Compound; Symmetry; System; Theory; Remark; Result; lab value
Li2SnGeSeS3; Cm; -; HSE06; -; highest zone-centre vibration of the computed cell 390.1 cm⁻¹; -
ZrTe₂; R-3m; P = 1.5 GPa; rVV10; -; volume 30.9 Å³ per atom; -
NaCdIrH6; F-43m; -; PBEsol; -; electron effective mass 0.55 electron masses; -
SrGa₂; P6/mmm; -; optB88-vdW; -; calculated band gap 0.00 eV; -
wurtzite-derived Zn₂PN₃; -; (010)-plane biaxial strain: +2%, cell clamped out of plane; PBEsol; -; calculated band gap 2.37 eV; unstrained Zn2PN3 (Cmc21): band gap = 4.2 eV (powder, N K-edge X-ray emission and absorption spectroscopy)
Ni₃In; P6₃/mmc; -0.8% uniaxial strain parallel to [1-100]; r2SCAN; -; "lattice constant a 5.261 Å; lattice constant c 4.191 Å; density 9.562 g/cm³; mean distance to the nearest neighbour 2.512 Å; shortest distance from Ni to its first shell of neighbours 2.471 Å; longest distance from Ni to its first shell of neighbours 2.833 Å"; unstrained Ni3In (Ni3Sn type, P63/mmc): a = 5.32 Å
In₃GaSe₂S₂; R3m; -; optB88-vdW; without LO-TO splitting; highest zone-center phonon 278 cm⁻¹; -
Au₃TlTiS₄; P-43m; -; HSE06; -; calculated band gap 1.70 eV; -
Cu3BiS4; P-43m; -; HSE06; without LO-TO splitting; highest zone-center phonon 285 cm⁻¹; -
Y2TiNiCu2Al3; Amm2; -; PBEsol; -; volume 17.0 Å³ per atom; -
AgAu; Pmma; -; r2SCAN; -; volume 17.4 Å³ per atom; -
Al₄P₂AsSb; P3m1; -; PET-OMat-S (machine-learned potential); -; formation energy -0.41 eV per atom; -